DFT-LDA predicts that CdZn$_{2}$S$_{3}$ (cadmium zinc sulfide) (space group P3m1) ((0001)-plane biaxial strain: +2.4%) has an energy relative to the unstrained structure of 9.622 meV atom⁻¹ and a half-trace of the in-plane stress tensor (compression negative) of 3.154 GPa.

Experiment gives unstrained GaP (F-43m) a highest zone-centre phonon of 366 cm⁻¹ (300 K, infrared reflectivity). GFN1-xTB (tight binding) predicts that zinc-blende GaP (space group F-43m) (+0.8% biaxial strain in the (001) plane) (remark: without LO-TO splitting) has a highest optical phonon frequency at Γ of 297 cm^-1.

In experiments on SnO2 (P42/mnm), the shear modulus is 98 GPa (polycrystal, 293 K), the Young's modulus is 262 GPa (single crystal, Voigt-Reuss-Hill average of ultrasonic elastic constants) and the Poisson's ratio is 0.29 (298 K). PET-MAD-S 1.6+D3(BJ) (machine-learned potential) predicts that pyrite-type SnO2 (space group Pa-3) has a G$_{Hill}$ of 118.7 GPa, a Young's modulus (Voigt–Reuss–Hill average) of 303.9 GPa, a single-crystal elastic constant C11 of 375.1 GPa, a single-crystal elastic constant C12 of 157.6 GPa, a single-crystal elastic constant C44 of 125.9 GPa and a Poisson's ratio (Hill) of 0.280.

Experiment gives CsPbBr3 (Pm-3m) a = 5.874 Å (cubic perovskite). Experiment gives CsPbBr3 (orthorhombic, Pnma) a density of 4.87 g/cm³ (300 K). DFT (PBE) predicts that cubic CsPbBr3 (space group Pm-3m) has a lattice constant a of 6.007 Å, a mass per unit volume of 4.442 g/cc and a mean nearest-neighbour (NN) spacing of 3.252 Å.

SevenNet-0 (machine-learned potential) predicts that PtPdGe$_{2}$ (platinum palladium germanide) (space group Pmn2$_{1}$) (uniaxially strained by +1% along [100]) has a cell volume per atom of 16.7 Å3/atom.

GW (G₀W₀@PBE) gives Al1 B1 Ga1 N3 (space group P3m1) (under 10 GPa) a theoretical electronic band gap of 4.02 eV.

MACE-MPA-0 (machine-learned potential) gives La$_{2}$PbSnO$_{6}$ (lanthanum lead tin oxide) (space group I4/m) a formation energy of -2.36 eV per atom.

PET-MAD-S 1.6+D3(BJ) (machine-learned potential) gives KAgTe (potassium silver telluride) (space group P4/nmm) (uniaxially strained by +1.5% along [100]) an energy relative to the unstrained structure of 0.822 meV atom⁻¹ and a uniaxial stress (tension positive) of 0.605 GPa.

PBE+U gives ZnCo4O7 (space group C2/c) a lattice constant a of 12.81 Å, a lattice parameter b of 9.012 Å, a c-axis lattice parameter of 5.442 Å and a lattice parameter β (conventional cell) of 107.0 deg.

PBE+D3(BJ) predicts that Mo1 Re1 S2 Te2 (space group P3m1) ((0001)-plane biaxial strain: +1.5%) has a D(E) averaged from about 0.4 eV below to about 0.4 eV above E$_{F}$ of 0.494 states/eV per atom, an energy relative to the unstrained structure of 4.230 meV atom⁻¹ and a half-trace of the in-plane stress tensor (compression negative) of 2.199 GPa.

PET-OMAD-S (machine-learned potential) gives Ge3 P4 (space group Fd-3m) a G$_{Hill}$ of 21.49 GPa, a Young's modulus (Voigt–Reuss–Hill average) of 59.51 GPa, a single-crystal elastic constant C11 of 94.98 GPa, a single-crystal elastic constant C12 of 81.41 GPa and a single-crystal elastic constant C44 of 44.15 GPa.

PET-OMat-S (machine-learned potential) gives ordered Ge$_{0.125}$Si$_{0.875}$ (space group P-43m) ((001)-plane biaxial strain: -2.25%) an energy relative to the unstrained structure of 10.68 meV atom⁻¹ and a half-trace of the in-plane stress tensor (compression negative) of -3.776 GPa.

PBE+U predicts that Ca2CrNbO6 (space group P21/m) has a cell volume per atom of 12.0 Å3/atom.

DFT (PBE) predicts that Ru$_{3}$NiSi$_{3}$ (ruthenium nickel silicide) (space group Pnma) has a formation energy of -0.55 eV per atom.

DFT (PBE) gives Sc$_{2}$InC (scandium indium carbide) (space group P6$_{3}$/mmc) (remark: doubtful: it includes the strain energy of another functional's geometry) a formation energy of -0.60 eV per atom.

vdW-DF-cx gives Ge1 S1 Se1 Sn1 (space group R3m) (under 4 GPa) a cell volume per atom of 22.4 Å3/atom.

DFT (PBEsol) predicts that ordered Si$_{0.5}$Ge$_{0.125}$Sn$_{0.375}$ (space group Cmm2) ((001)-plane biaxial strain: -0.8%) has a cell volume per atom of 25.1 Å3/atom.

DFT (PBEsol) gives Na3ScAs2 (space group Cmmm) (at 8 GPa) a distance from sodium to the furthest atom in its first coordination sphere of 2.712 Å and a (V − V$_{0}$)/V$_{0}$ of -18.08 %.

r2SCAN meta-GGA predicts that HfZr3Au6In6 (space group I-42m) (-2.4% biaxial strain in the (001) plane, other dimensions held) has a D(E) averaged from about 0.4 eV below to about 0.4 eV above E$_{F}$ of 0.567 states/eV per atom and a half-trace of the in-plane stress tensor (compression negative) of -7.326 GPa.

DFT (PBEsol) predicts that Ni2GeSi (space group P21) (+1.2% biaxial strain in the (001) plane) has a distance from silicon to the furthest atom in its first coordination sphere of 2.898 Å and an ε$_{⊥}$ (normal to the (001) plane) of -1.648 %.

DFT (PBE) gives Mo6CoSe8 (space group R-3) a D(E) averaged from about 0.4 eV below to about 0.4 eV above E$_{F}$ of 0.684 states/eV per atom, an electron spin polarization in an energy window around E$_{F}$ of -19.21 % and a maximum site-projected spin moment of 2.052 μ_B.

WC+SOC gives Bi (space group Pm-3m) (under 10 GPa) (remark: doubtful) a D(E) averaged from about 0.2 eV below to about 0.2 eV above E$_{F}$ of 0.517 states/eV per atom.

GLLB-SC predicts that PbTi$_{2}$SnO$_{6}$ (lead titanium tin oxide) (space group P4mm) has a theoretical E$_{g}$^dir of 3.022 eV.

PET-OMat-S (machine-learned potential) predicts that ErReAg$_{4}$ intermetallic (space group F-43m) has a cell volume per atom of 18.9 Å3/atom.